## Pb(BF4)2 (space group P-4)
r²SCAN+rVV10 results
formation enthalpy: -2.96 eV atom⁻¹

## ZrTiO4 (space group Pc)
DFT-r2SCAN results
formation enthalpy: -3.53 eV atom⁻¹
observed: ZrTiO4 (alloy, Pbcn): formation enthalpy -2024 kJ/mol (298.15 K, oxide-melt solution calorimetry)

## SrZnGa (space group P-6m2)
DFT-r2SCAN results
formation enthalpy: -0.41 eV atom⁻¹

## MoO3·H2O (space group Ama2)
r²SCAN+rVV10 results
formation enthalpy: -1.63 eV atom⁻¹
observed: H2MoO4 (white, P-1): formation enthalpy -256.9 kcal/mol, or -1.591 eV/atom (298 K)

## LiBa2CuAs2 (space group Pmma)
DFT-r2SCAN results
formation enthalpy: -1.03 eV atom⁻¹

## Cs2LiAlAs2 (space group Ibam)
DFT-PBEsol results
formation enthalpy: -0.65 eV atom⁻¹

## LaNbO4 (space group I41/a)
PBE0 results
formation enthalpy: -3.30 eV atom⁻¹

## SrB2S4 (space group Cc)
DFT-r2SCAN results
formation enthalpy: -1.09 eV atom⁻¹

## LiPt3Sn2 (space group P6/mmm)
DFT-r2SCAN results
formation enthalpy: -0.53 eV atom⁻¹

## Cu2SbSe4 (space group I-42m)
DFT-PBEsol results
formation enthalpy: -0.09 eV atom⁻¹

## Li2LuNi (space group Cmcm)
DFT-r2SCAN results
formation enthalpy: -0.17 eV atom⁻¹

## stishovite (silica)
DFT-r2SCAN results
formation enthalpy: -2.88 eV atom⁻¹
observed: formation enthalpy -874.4 kJ/mol (stishovite, 298 K)

## Li7Zn6BeN7 (space group R3)
DFT-HSE06 results
formation enthalpy: -0.35 eV atom⁻¹

## ZrTi2S6 (space group P-31m)
r²SCAN+rVV10 results
formation enthalpy: -1.59 eV atom⁻¹

## chalcopyrite ZnGeSb2
r²SCAN+rVV10 results
formation enthalpy: -0.03 eV atom⁻¹

## TiPtSi (space group F-43m)
DFT-r2SCAN results
formation enthalpy: -1.06 eV atom⁻¹

## α-NaFeO2-type SrHfN2
r²SCAN+rVV10 results
formation enthalpy: -1.68 eV atom⁻¹

## NbSeBr (space group R3m)
r²SCAN+rVV10 results
formation enthalpy: -1.06 eV atom⁻¹

## Th2Si (space group I4/mcm)
DFT-r2SCAN results
formation enthalpy: -0.55 eV atom⁻¹

## ZnBe(SeCN)4 (space group I-4)
DFT-r2SCAN results
formation enthalpy: -0.03 eV atom⁻¹

## ordered BiIn0.5Al0.5Se3 (space group Cm)
optB86b-vdW results
formation enthalpy: -0.46 eV atom⁻¹

## YAg2Hg (space group Pmmn)
r²SCAN+rVV10 results
formation enthalpy: -0.33 eV atom⁻¹

## SrPd2Ga3 (space group P6/mmm)
r²SCAN+rVV10 results
formation enthalpy: -0.65 eV atom⁻¹

## BaLaPd2P2 (space group P21)
DFT-r2SCAN results
formation enthalpy: -1.20 eV atom⁻¹

## Mo2P3 (space group Cmc21)
DFT-r2SCAN results
formation enthalpy: -0.53 eV atom⁻¹

## sodium oxide (Na2O) (space group P42/mnm)
DFT-r2SCAN results
formation enthalpy: -1.29 eV atom⁻¹
observed: Na2O (Fm-3m): formation enthalpy -1.437 eV/atom (298 K)

## LiCoF4 (space group Cmmm)
r²SCAN+U results
formation enthalpy: -2.52 eV atom⁻¹

## CrB-type scandium monosilicide
DFT-r2SCAN results
formation enthalpy: -0.87 eV atom⁻¹

## BaHgTe2 (space group I41/amd)
r²SCAN+rVV10 results
formation enthalpy: -0.99 eV atom⁻¹

## LaBiTa2O8 (space group C2)
r²SCAN+rVV10 results
formation enthalpy: -3.00 eV atom⁻¹

## IBr3Cl2 (space group C2/c), spin polarization neglected
rev-vdW-DF2 results
formation enthalpy: -0.01 eV atom⁻¹

## sodium tetrachloropalladate (Na2PdCl4) (space group Cmmm)
r²SCAN+rVV10 results
formation enthalpy: -1.42 eV atom⁻¹